DFT results

Q: What does DFT (r2SCAN) give for SrMgSF2 (P4mm, tetragonal)?
A: The ΔH_f is -3.2 eV/atom.

Q: What does PET-MAD-S 1.6 (machine-learned potential) give for ScRhPtSn (I-4m2)?
A: The elastic stiffness coefficient c44 is 65.83 GPa, the Voigt-Reuss-Hill Poisson ratio ν_VRH is 0.358, the v_L (polycrystal) is 4.262 km s⁻¹, the polycrystalline transverse sound velocity is 2.007 km s⁻¹ and the Debye temperature (elastic) is 261.8 K.

As measured, NiWO4 (P2/c) has an optical gap of 3.0 eV (from a Tauc plot that assumes an indirect gap, at room temperature, by optical absorption, on a platelet of compacted powder).
Task: estimate the PBEsol0 result for monoclinic NiWO4 (-1% biaxial strain in the (001) plane) (remark: not the ground state).
Answer: calculated band gap 4.1 eV

Task: estimate the hybrid DFT (HSE06) result for HfNiCuIn (F-43m, cubic) (-2% biaxial strain in the (001) plane) (remark: without LO-TO splitting).
Answer: ω_max(Γ) 187 cm-1

Q: What does PET-OMat-S+D3(BJ) (machine-learned potential) give for WMoS4 (Cm, monoclinic)?
A: The atomic volume is 18 A^3/atom.

Q: What does MACE-MPA-0 (machine-learned potential) give for LaTaSbO (P4/nmm, tetragonal)?
A: The ΔH_f is -1.7 eV/atom.

Q: What does PET-OMAD-S (machine-learned potential) give for La2AgGa3 (P3m1, trigonal) (remark: without LO-TO splitting)?
A: The ω_max(Γ) is 174 cm-1.

Task: estimate the r²SCAN+D3(BJ) result for Na2CdSiSe4 (I-42m, tetragonal).
Answer: ΔH_f -0.9 eV/atom

Q: What does hybrid DFT (HSE06) give for CaCuTeF (P4/nmm, tetragonal)?
A: The calculated band gap is 2.7 eV.

Q: What does MACE-MPA-0 (machine-learned potential) give for Rh5Cu (P4/mmm, tetragonal) (at 4 GPa)?
A: The atomic volume is 14 A^3/atom.

Task: estimate the DFT (PBEsol) result for In4AlP4As (I-4m2, tetragonal) (at 1 GPa).
Answer: atomic volume 24 A^3/atom

Task: estimate the DFT (PBEsol) result for MgZn2O3 (I-4m2, tetragonal) (-2.25% biaxial strain in the (110) plane) (remark: without LO-TO splitting).
Answer: ω_max(Γ) 579 cm-1

Q: What does BEEF-vdW give for Au2InO4 (I41/a)?
A: The calculated band gap is 0.0 eV.

Q: What does MACE-MPA-0 (machine-learned potential) give for TiRhAs (F-43m, cubic)?
A: The ΔH_f is -0.8 eV/atom.

Task: estimate the DFT (r2SCAN) result for BaTeSe2 (P4mm).
Answer: length of lattice vector a 5.417 Å, unit cell dimension c 4.343 Å, calculated density 5.509 g/cc, average distance from each atom to its closest neighbor 2.956 Å and mean interatomic distance between selenium and its 2 nearest neighbouring atoms 2.789 Å

Q: What does PET-MAD-S 1.6 (machine-learned potential) give for ScRhCu2 (P4/mmm, tetragonal)?
A: The lowest optical phonon frequency at Γ (imaginary shown as negative) is 149.2 cm-1.

Q: What does DFT (PBEsol) give for K2SrOsO6 (Fm-3m, cubic) (remark: without LO-TO splitting)?
A: The ω_max(Γ) is 850 cm-1.

Task: estimate the rev-vdW-DF2 result for Ta2WAl3 (R-3m, rhombohedral).
Answer: atomic volume 16 A^3/atom

Task: estimate the PET-OMAD-S (machine-learned potential) result for SrZrPd2 (P4/mmm, tetragonal) (-1.5% biaxial strain in the (001) plane, other dimensions held).
Answer: lowest optical phonon frequency at Γ (imaginary shown as negative) 72.38 cm-1

Q: What does DFT (PBEsol) give for Al3B4N7 (R3m, rhombohedral) (at 10 GPa)?
A: The atomic volume is 8 A^3/atom.

Task: estimate the DFT (r2SCAN) result for Hf3Si5C8 (P3m1, trigonal).
Answer: ΔH_f -0.2 eV/atom

Q: What does hybrid DFT (HSE06) give for Al3As2Sb (Imm2, orthorhombic)?
A: The calculated band gap is 1.7 eV.

Task: estimate the r²SCAN+D4 result for Ba4Tl3InP4 (Cm, monoclinic) (remark: doubtful).
Answer: ⟨ε_∞⟩ 11.14 and orientationally averaged refractive index in the long-wavelength limit 3.338

Q: What does DFT (r2SCAN) give for Zr4BN3 (Pm-3m, cubic)?
A: The bulk elastic modulus is 235 GPa.

Task: estimate the GW (G0W0@r²SCAN) result for CsRb2Ir3S6 (Cm, monoclinic).
Answer: calculated band gap 2.2 eV

Q: What does vdW-DF2 give for TiPtPd2 (P4/mmm) (on the lattice of HfPtPd2)?
A: The lowest optical phonon frequency at Γ (imaginary shown as negative) is 48.72 cm-1.

Experiment gives WSe2 (P63/mmc) a thermal conductivity of 2.45 W/(m K) (along c, 295 K, time-domain thermoreflectance).
Q: What does r²SCAN+rVV10 give for 3R-WSe2 (R3m, rhombohedral) (remark: doubtful)?
A: The phonon thermal conductivity along the c-axis at room temperature is 2.112 W/(m K).

Task: estimate the hybrid DFT (HSE06) result for Ca2MgY3Te3Se3 (Cm, monoclinic).
Answer: calculated band gap 0.0 eV

Task: estimate the hybrid DFT (HSE06) result for Be2Cd2ZnHgS6 (Cm).
Answer: calculated smallest valence-to-conduction band gap at the same k-point 2.355 eV

Task: estimate the DFT (r2SCAN) result for Zr2NiP (Amm2, orthorhombic).
Answer: resistivity ρ at 300 K 64 uOhm cm

Task: estimate the SCAN+rVV10 result for Ga2TeS (C2/m, monoclinic).
Answer: reciprocal of the direction-averaged inverse hole effective mass 0.321 m₀

Task: estimate the optB86b-vdW result for Pt5S3Se5Te2 (P3m1, trigonal) (at 8 GPa).
Answer: atomic volume 19 A^3/atom